Calculated properties

[SCAN0] AgAlGeSe4 in I-4: volume per atom = 25 Å³ per atom
[HSE12] D019 Fe₃Sn in P6₃/mmc, under uniaxial strain of +0.5% in the [11̄00] direction: volume per atom = 15 Å³ per atom [measured: unstrained Fe3Sn (P63/mmc): volume = 13.98 Å³/atom (diffraction)]
[GFN1-xTB (tight binding)] Ga4BAs5 in R3m, -0.5% uniaxial strain along [11-20]: volume per atom = 22 Å³ per atom
[PET-OMat-S (machine-learned potential)] orthorhombic BeZn₄Se₃Te₂ in Imm2, under uniaxial strain of -0.5% in the [010] direction: volume per atom = 25 Å³ per atom
[LDA] tetragonal In₂GaAs₃ in I4̄m2: volume per atom = 26 Å³ per atom
[PBEsol] tetragonal Rb₂KWS₄ in I4̄2m: volume per atom = 30 Å³ per atom
[mBEEF] La3AlO in Pm-3m: volume per atom = 25 Å³ per atom
[MS1] cubic TaAlCu₄ in F4̄3m: volume per atom = 13 Å³ per atom
[r²SCAN] Ba2LaRuO6 in P-1, +0.5% biaxial strain in the (100) plane (remark: not the ground state): volume per atom = 16 Å³ per atom [measured: unstrained Ba2LaRuO6 (P-1): volume = 15.59 Å³/atom (diffraction)]
[optB88-vdW] K3ClBr2 in P-3m1, at 1.5 GPa: volume per atom = 32 Å³ per atom
[vdW-DF3-opt1] orthorhombic AlGa₂P₂Sb in Imm2: volume per atom = 23 Å³ per atom
[r2SCAN+D3(BJ)] orthorhombic H₅NCl₂ in Imm2: volume per atom = 14 Å³ per atom
[vdW-DF2] monoclinic ordered CuAlSe₀.₅S₀.₅Te in C2: volume per atom = 26 Å³ per atom
[HSE06] hexagonal Ga₂Sb in P6₃/mmc: volume per atom = 22 Å³ per atom
[r²SCAN] Cs2LiAg3Cl4I2 in P1: volume per atom = 33 Å³ per atom
[PBEsol] orthorhombic V₃Nb₃Pt₂ in Pmm2: volume per atom = 15 Å³ per atom